Calculated properties

r²SCAN predicts that a (110)-oriented surface of HfSr2SiO6 [Fm-3m] (5.5 Å thin film) has a calculated energy gap of 2.02 eV.

RPBE+D3 gives the (100) surface of CaBe2Ge2 [P4/nmm] (5.9 Å film) a calculated energy gap of 0.00 eV.

LDA gives SnTiSrBaO6 [F-43m] a calculated energy gap of 3.14 eV.

PBE predicts that a (110) film of NaLiGaH2 (about 8 Å thick (on the ordered crystal's own axes)) has a calculated energy gap of 0.00 eV.

r²SCAN gives a (010)-oriented surface of AlGaY2N4 [Cm] (5.2 Å thin film) a calculated energy gap of 1.53 eV.

PBEsol gives the (11-20) surface of Hg3STe2 [P3m1] (4.5 Å film) a calculated energy gap of 1.25 eV.

HSE06 predicts that AlGa2P2As [Cm] has a calculated energy gap of 2.14 eV.

PBE predicts that a thin film exposing the (10-10) face of zinc selenide (≈10 Å thick, Se → Te substitution at the outermost Se sites) has a calculated energy gap of 1.09 eV.

Measurements on bulk SiO2 (P42/mnm) find an optical gap of 8.75 eV (single crystal, 290 K, optical absorption threshold). r2SCAN+rVV10 predicts that a (100)-oriented surface of stishovite (silica) (8.4 Å thin film) has a calculated energy gap of 5.46 eV.

LDA predicts that SnSi5 [Imm2] has a calculated energy gap of 0.24 eV.

PBE gives yttrium orthoaluminate [R-3c] a calculated energy gap of 5.05 eV.

HSE06@PBE gives a (11-20)-oriented surface of GaIn2P3 [P3m1] (6.1 Å thin film) a calculated energy gap of 1.17 eV.

Experiment gives Bi2Se3 (tetradymite-type, 2 quintuple layers, R-3m) an optical gap of 0.8 eV (few layers, film, 2 layers, optical absorption). r2SCAN+rVV10 predicts that a sheet of rhombohedral Bi2Se3 [R-3m] (1 layer) has a calculated energy gap of 1.24 eV.

As measured, ZrO2 (P21/c) has a band gap of 5.5 eV. HSE06@PBE gives anatase-type ZrO2 [I41/amd] a calculated energy gap of 5.89 eV.

r²SCAN gives cubic perovskite KMgF3 [Pm-3m] a calculated energy gap of 7.93 eV.

r²SCAN predicts that a (010)-oriented surface of Pb2SnSiCGe3 [Amm2] (20.7 Å thin film) has a calculated energy gap of 0.00 eV.

LDA gives Ni2Pd4PtCo [R3m] a calculated energy gap of 0.00 eV.

When MgHg2 (I4/mmm) is measured, the band gap is 0 eV (tI6 (MoSi2), a metal, no gap). PBEsol predicts that MgHg2 [I4/mmm] has a calculated energy gap of 0.00 eV.

Measurements on bulk MoGe2 (phase not stated) find a band gap of 0 eV (metallic, no gap). rev-vdW-DF2 predicts that a (001)-oriented surface of molybdenum digermanide [Pnma] (4.3 Å thin film) has a calculated energy gap of 0.00 eV.

PBEsol predicts that a (110)-oriented surface of AlBeB [F-43m] (5.2 Å thin film) has a calculated energy gap of 0.00 eV.

Measurements on bulk Lu2O3 (Ia-3) find a band gap of 5.5 eV (optical edge). LDA gives a (0001)-oriented surface of A-type lutetium oxide (11.4 Å thin film) a calculated energy gap of 3.54 eV.

Experiment gives TlI (Cmcm) a band gap of 2.79 eV. PBEsol gives cubic thallium iodide a calculated energy gap of 1.35 eV.

HSE03 predicts that a (11-20)-oriented surface of AlIn4P3As2 [R3m] (8.3 Å thin film) has a calculated energy gap of 1.74 eV.

Experiment gives MgSnO3 (phase not stated) an optical gap of 3.38 eV (film, direct allowed, spray-deposited from 1:1 Mg:Sn solution, annealed at 500 C, Tauc plot). HSE06 predicts that a (11-20)-oriented surface of ilmenite magnesium metastannate (5.3 Å thin film) has a calculated energy gap of 3.49 eV.